DFT results

In experiments on C4HN5 (P21/c), a = 6.016, b = 11.217, c = 7.562 Å (single crystal, 200 K, single-crystal X-ray diffraction, on the paper's own axes). r2SCAN+D3(BJ) gives C$_{4}$HN$_{5}$ (P2$_{1}$/c) (+2.4% biaxial strain in the (010) plane) a cell length a of 6.124 Å, a cell parameter along the b axis of 10.64 Å, a c lattice constant of 7.694 Å, a mass density of 1.582 g/cm^3, an average distance from each atom to its closest neighbor of 1.196 Å and a minimum distance from N to its nearest neighbors of 1.022 Å.

r2SCAN+D3(BJ) predicts that C$_{2}$F$_{6}$Se (P2$_{1}$/m) (at 3 GPa) (remark: doubtful) has a cell length a of 5.426 Å.

In experiments on KO (Cmce), a = 6.736, b = 7.001, c = 6.479 Å (diffraction, on the paper's own axes). In experiments on unstrained KO (Cmce), the density is 2.4 g/cm³. HSE06 gives KO (Cmce) (-0.75% uniaxial strain along [100]) a cell length a of 6.695 Å, a cell parameter along the b axis of 7.012 Å, a c lattice constant of 6.525 Å, a mass density of 2.390 g/cm^3, an average distance from each atom to its closest neighbor of 2.087 Å and a minimum distance from O to its nearest neighbors of 1.492 Å.

HSE06 gives Y$_{3}$NbO$_{7}$ (Cmcm) (+2.4% biaxial strain in the (001) plane) a cell length a of 10.76 Å, a cell parameter along the b axis of 7.474 Å, a c lattice constant of 7.347 Å, a mass density of 5.301 g/cm^3, an average distance from each atom to its closest neighbor of 2.097 Å and a minimum distance from Nb to its nearest neighbors of 1.926 Å.

r2SCAN gives Cd$_{2}$Sn$_{2}$AsSb$_{3}$ (C2) (-0.75% biaxial strain in the (100) plane) a cell length a of 14.28 Å, a cell parameter along the b axis of 6.437 Å, a c lattice constant of 6.405 Å, a mass density of 5.666 g/cm^3, an average distance from each atom to its closest neighbor of 2.717 Å and a minimum distance from As to its nearest neighbors of 2.652 Å.

r2SCAN gives BaPtBiO6 (P312) a cell length a of 5.459 Å, a c lattice constant of 5.752 Å, a mass density of 7.130 g/cm^3 and an average distance from each atom to its closest neighbor of 2.075 Å.

HSE06+D3 predicts that ZrAs2O6F2 (P-3m1) (-1.2% uniaxial strain along [0001]) has a cell length a of 5.688 Å, a c lattice constant of 6.022 Å, a mass density of 3.691 g/cm^3, an average distance from each atom to its closest neighbor of 1.700 Å, a minimum distance from As to its nearest neighbors of 1.653 Å and a maximum distance from As to its first-shell neighbors of 1.705 Å.

In the lab, GdScSi (I4/mmm) shows a = 4.234, c = 15.443 Å (powder X-ray diffraction). PBEsol gives GdScSi (I4/mmm) a cell length a of 4.167 Å, a c lattice constant of 15.45 Å, a mass density of 5.701 g/cm^3 and an average distance from each atom to its closest neighbor of 2.910 Å.